MS-B86bl gives RuCuIr2 in Fm-3m a net magnetic moment of 0.61 μB/atom.
rVV10 predicts that cubic H in Pa-3 (remark: without LO-TO splitting) has a highest zone-center phonon frequency of 4333 cm-1. Experiment gives H2 (P63/mmc) a highest zone-centre phonon of 4150 cm⁻¹ (coherent Raman spectroscopy of the Q1(0) vibron).
PET-OMAD-S (machine-learned potential) predicts that tetragonal ordered TiTa2.5Nb0.5 in I4/mmm has a bulk modulus of 153 GPa.
r²SCAN+D3(BJ) gives monoclinic ZrHfSe2Te2 in P2/m (lattice fixed to that of ZrTiSe2Te2) a density of states within about 0.2 eV of the Fermi level of 0.136 states/eV per atom.
PBEsol predicts that trigonal ScGa3Al2 in P-3m1 has a density of states within about 0.2 eV of the Fermi level of 0.243 states/eV per atom, a shear modulus (Hill average) of 45.08 GPa, a Young's modulus (Hill average) of 114.1 GPa, an elastic constant C11 of 145.0 GPa, an elastic constant C12 of 72.52 GPa and an elastic constant C13 of 34.97 GPa.
LDA (VWN) gives rhombohedral Sc2InS in R-3m a calculated band gap of 0.00 eV.
HSE06 gives Ti in P6/mmm (+1.5% uniaxial strain along [0001]) a calculated band gap of 0.00 eV. In the lab, unstrained Ti (P63/mmc) shows a band gap of 0 eV (a metal, no gap).
r²SCAN predicts that trigonal C7Ge4Si in P3m1 has a density of states within about 0.4 eV of the Fermi level of 0.102 states/eV per atom.
HSEsol predicts that orthorhombic MnCo in Pmma (+1% (001) biaxial strain) has a volume of 9.7 Å³/atom.
evGW0@r²SCAN gives orthorhombic BeCdSe2 in Pmn2_1 a calculated band gap of 2.79 eV.
vdW-DF-cx gives tetragonal NiCo2Pd in P4mm a net magnetic moment of 1.08 μB/atom.
HSE06 gives trigonal Sc2BAlN4 in P3m1 a volume of 11.3 Å³/atom.